formula  space group  system  experiment  functional  result
orthorhombic CoCsSe2  Immm  -  -  r2SCAN+rVV10  theoretical density 4.77 g/cm^3; formation energy with respect to competing phases 30 meV/atom; cohesive energy E_c 3.55 eV per atom
hexagonal LiPuSb  P6_3/mmc  -  -  PBE  theoretical density 8.78 g/cm^3; formation energy with respect to competing phases -10 meV/atom; cohesive energy E_c 3.21 eV per atom; electronic density of states at the Fermi level N(E_F) 1.11 per eV per atom
LiBa2OsO6  Fm-3m  -  -  r2SCAN  E_f -2.25 eV per atom
CsNbSe3  P63mc  -  -  HSEsol  calculated minimum direct energy gap 0.62 eV; theoretical density 5.12 g/cm^3
cubic CdRh  Pm-3m  -  -  PBEsol, quasi-harmonic to first order  orientationally averaged linear TEC α at T = 300 K (GGA-PBEsol) 12.1 ppm/°C; average α_L (PBEsol, 300–1000 K) 12.6 ppm/°C; Grüneisen γ (PBEsol, 300 K) 2.26
orthorhombic ordered PSe0.5S0.5  Ama2  -  -  r2SCAN+D4  net magnetic moment μ 0.00 μB/atom
orthorhombic Cl6Cs2FeMn  Amm2  -  -  r2SCAN+rVV10  site magnetic moment (max.) 4.38 μ_B; μ_0M 0.00 T; energy by which FM order is favored over the best competing order -76 meV per magnetic atom
orthorhombic CdKScTe3  Cmcm  -  -  HSE06  calculated band gap 1.82 eV
hexagonal CCdN2  P-6m2  -  CCdN2 (R-3m): volume = 13.10 Å³/atom (diffraction)  r2SCAN+rVV10  cell volume per atom 12.8 A^3/atom
CuF3  R-3c  double counting: following, kelvin: 600  -  PBEsol+DMFT at 600 K  magnetic-ion share of the DMFT DOS at the gap edge where that share is smaller (0 if gapless or if a wide band sets the gap) 41 %
orthorhombic CsEuNb2O7  Pmm2  -  -  r2SCAN  modulus of rigidity 42 GPa; modulus of elasticity 106 GPa
cubic HfMnO6Pb2  Fm-3m  -  -  r2SCAN  net magnetic moment μ 0.00 μB/atom
NaF  Pm-3m  -  NaF (Fm-3m): volume = 12.49 Å³/atom (341 K, diffraction)  r2SCAN0  cell volume per atom 10.7 A^3/atom
Cu2Sb-type MnZnSb  P4/nmm  -  -  r2SCAN  E_f -0.12 eV per atom
trigonal Ca3HN  P3m1  -  -  r2SCAN  E_f -0.68 eV per atom
monoclinic NaO3Os  P2_1/m  without spin polarization  -  r2SCAN  theoretical density 8.04 g/cm^3; cohesive energy E_c 4.96 eV per atom; electronic density of states at the Fermi level N(E_F) 0.285 per eV per atom
tetragonal Cr2Si6W  I4/mmm  -  -  r2SCAN  modulus of rigidity 195 GPa; modulus of elasticity 451 GPa
monoclinic Fe3O6V  Pc  -  -  r2SCAN+U  net magnetic moment μ 0.00 μB/atom
monoclinic CrGaS3  C2/m  -  -  PBE  site magnetic moment (max.) 2.61 μ_B; μ_0M 0.00 T; energy by which FM order is favored over the best competing order -13 meV per magnetic atom
monoclinic SiTe3Y  P2_1/c  -  -  r2SCAN+rVV10  cell volume per atom 30.2 A^3/atom
TiSbI3Cl4  R-3  -  -  r2SCAN+D4  calculated band gap 1.64 eV
hexagonal ScSe2Tl  P6_3/mmc  -  -  HSE06  calculated minimum direct energy gap 2.28 eV
rhombohedral Bi10Gd3Mn7  R-3m  -  -  r2SCAN+rVV10  E_f -0.34 eV per atom
orthorhombic Au4Zr  Pnma  -  -  r2SCAN  cell volume per atom 18.1 A^3/atom